Simulation summary

1. geikielite (MgTiO3) (space group R-3): HSEsol calculated smallest direct gap 5.195 eV [experiment: band gap = 3.7 eV (298 K)]
2. monoclinic InGa4AlN6 (space group Cm, No. 8), -1% uniaxial deformation along [100]: GFN1-xTB (tight binding) energy relative to the unstrained cell 0.514 meV/atom, uniaxial stress, positive in tension -1.209 GPa
3. Ru, biaxially strained by -3.6% in the (11-20) plane, cell otherwise fixed: r2SCAN density of states within about 0.2 eV of the Fermi level 0.701 states/eV per atom, mean Fermi velocity 7.296 10⁵ m/s, energy relative to the unstrained cell 104.2 meV/atom, mean in-plane stress, positive in tension -37.04 GPa
4. Cr3S4, nanosheet: PBEsol mean distance to the nearest neighbour 2.353 Å, height between the outermost atoms 8.474 Å, lattice constant a 3.388 Å, mean distance from the S site to its first shell of neighbours 2.416 Å
5. orthorhombic Na3Sb (space group Pmm2, No. 25), +0.8% uniaxial deformation along [010]: SevenNet-l3i5 (machine-learned potential) volume 28.6 Å³ per atom [experiment: unstrained Na3Sb (P63/mmc): volume = 29.48 Å³/atom (diffraction)]
6. hexagonal SrTiZn6Ge3 (space group P-6, No. 174): BLYP volume 18.7 Å³ per atom
7. MoReS2Se2 (space group P3m1): PBE+D3(BJ) lattice constant a 3.184 Å, lattice constant c 12.39 Å, density 7.698 g/cm³, mean distance to the nearest neighbour 2.438 Å
8. WMoS3Te (space group P21/m): r2SCAN hole mass (harmonic mean over directions) 0.980 m_e
9. Heusler LiAg2In (space group Fm-3m): PBE+D3(BJ) density of states within about 0.2 eV of the Fermi level 0.267 states/eV per atom, mean Fermi velocity 12.80 10⁵ m/s
10. NaLaPt10 (space group P6/mmm): PBE density of states within about 0.4 eV of the Fermi level 0.673 states/eV per atom
11. hexagonal Pt2Si (space group P-62m, No. 189): PET-OMat-S (machine-learned potential) volume 14.9 Å³ per atom [experiment: Pt2Si (I4/mmm): volume = 15.49 Å³/atom (diffraction)]
12. rhombohedral Li2TaNbO6 (space group R3, No. 146), pressurized to 6 GPa: PBEsol lattice constant a 5.054 Å, lattice constant c 13.64 Å, density 6.335 g/cm³, mean distance to the nearest neighbour 1.914 Å, shortest distance from Nb to its first shell of neighbours 1.892 Å, longest distance from Nb to its first shell of neighbours 2.063 Å